{"formula": "monoclinic BiPb2Ba4AsSb2", "sg": "#6", "case": "on the lattice of Ba4Hg2BiAsSb2", "xc": "MS0", "calculated band gap [eV]": 0.00}
{"formula": "tetragonal AlCaSi", "sg": "#129", "xc": "HSE06", "calculated band gap [eV]": 0.00, "experiment": "AlCaSi (P-6m2): band gap 0 eV (a metal, no gap)"}